{"formula": "Sb", "sg": "P63/mmc", "xc": "PBE+D3(BJ)", "average band velocity magnitude at EF [10⁵ m/s]": 10.68, "E − E(R-3m) [meV atom⁻¹]": 139.5}
{"formula": "Au2Th", "sg": "P6/mmm, no. 191", "case": "external pressure of 3 GPa", "xc": "rSCAN", "remark": "doubtful", "average band velocity magnitude at EF [10⁵ m/s]": 4.798}
{"formula": "CuO2Pb", "sg": "P4mm, no. 99", "xc": "rev-vdW-DF2", "average band velocity magnitude at EF [10⁵ m/s]": 4.690}
{"formula": "CdCoO2", "sg": "R-3m, no. 166", "case": "(0001) biaxial strain, ε = +3.6%", "xc": "LDA (VWN)", "average band velocity magnitude at EF [10⁵ m/s]": 0.559, "spin polarisation near the Fermi level [%]": -98.30, "largest local magnetic moment (spin contribution) [μ_B]": 2.533}
{"formula": "B2 IrAl", "sg": "Pm-3m", "xc": "r2SCAN", "average band velocity magnitude at EF [10⁵ m/s]": 5.017}
{"formula": "AgGaO2", "sg": "P4/mmm, no. 123", "xc": "PBE+D3(BJ)", "average band velocity magnitude at EF [10⁵ m/s]": 1.976}
{"formula": "PtTiSi", "sg": "F-43m", "xc": "PBEsol", "average band velocity magnitude at EF [10⁵ m/s]": 1.856, "largest local magnetic moment (spin contribution) [μ_B]": 0.138}
{"formula": "CdPtSeTe", "sg": "P4/mmm, no. 123", "xc": "r²SCAN+SOC", "remark": "doubtful", "average band velocity magnitude at EF [10⁵ m/s]": 9.377}
{"formula": "BiLiPtRh", "sg": "F-43m, no. 216", "case": "external pressure of 3 GPa", "xc": "PBEsol", "average band velocity magnitude at EF [10⁵ m/s]": 2.910}
{"formula": "CdS2Sn", "sg": "P4mm, no. 99", "case": "external pressure of 1.5 GPa", "xc": "rev-vdW-DF2", "average band velocity magnitude at EF [10⁵ m/s]": 3.889}
{"formula": "AgSbSe2", "sg": "P4/mmm, no. 123", "xc": "LDA", "remark": "doubtful", "average band velocity magnitude at EF [10⁵ m/s]": 4.421}
{"formula": "L12 FeNi3", "sg": "Pm-3m", "case": "+0.5% uniaxial strain along [001]", "xc": "PBEsol", "remark": "doubtful", "average band velocity magnitude at EF [10⁵ m/s]": 3.276}
{"formula": "CoMnNbSc", "sg": "P4mm, no. 99", "case": "lattice parameters set to ScVMnCo values", "xc": "PBEsol", "average band velocity magnitude at EF [10⁵ m/s]": 2.820}
{"formula": "ordered W0.5Mo0.5", "sg": "Cmmm, no. 65", "xc": "AM05", "remark": "doubtful", "average band velocity magnitude at EF [10⁵ m/s]": 7.991}
{"formula": "AlBNSb", "sg": "P3m1, no. 156", "xc": "LDA", "remark": "doubtful", "average band velocity magnitude at EF [10⁵ m/s]": 8.994}
{"formula": "MoPtTi2", "sg": "Fm-3m, no. 225", "xc": "PBE", "average band velocity magnitude at EF [10⁵ m/s]": 3.414}
{"formula": "HfMoSi", "sg": "F-43m, no. 216", "case": "lattice parameters set to HfCoSi values", "xc": "r²SCAN+rVV10", "average band velocity magnitude at EF [10⁵ m/s]": 2.818}
{"formula": "GaAlNSb", "sg": "P-6m2", "xc": "revTPSS", "average band velocity magnitude at EF [10⁵ m/s]": 3.181}
{"formula": "Hg", "sg": "P6/mmm", "case": "+1.6% uniaxial strain along [0001], other dimensions held", "xc": "LDA", "average band velocity magnitude at EF [10⁵ m/s]": 9.685}
{"formula": "Pb", "sg": "Fm-3m, no. 225", "xc": "PBE", "average band velocity magnitude at EF [10⁵ m/s]": 13.41, "unscreened plasma energy averaged over polarisation directions [eV]": 8.901, "orientation-averaged ρλ product [10⁻¹⁶ Ω m²]": 8.536, "measured": "plasma energy = 7.36 eV (Drude fit by eye to infrared optical constants)"}
{"formula": "O3Os", "sg": "Pm-3m, no. 221", "xc": "r2SCAN", "average band velocity magnitude at EF [10⁵ m/s]": 7.413, "GH [GPa]": 127.2, "modulus of elasticity (Hill average) [GPa]": 327.7, "elastic stiffness c11 [GPa]": 620.3, "elastic stiffness c12 [GPa]": 75.51, "elastic stiffness c44 [GPa]": 72.16}
{"formula": "NZr", "sg": "P63/mmc, no. 194", "case": "(0001) biaxial strain, ε = +1.6%", "xc": "AM05", "remark": "doubtful", "average band velocity magnitude at EF [10⁵ m/s]": 4.676}
{"formula": "NiAs-type AlAs", "case": "external pressure of 4 GPa", "xc": "PBE", "remark": "doubtful", "average band velocity magnitude at EF [10⁵ m/s]": 6.615}
{"formula": "WC-type NV", "xc": "PBEsol", "average band velocity magnitude at EF [10⁵ m/s]": 2.544}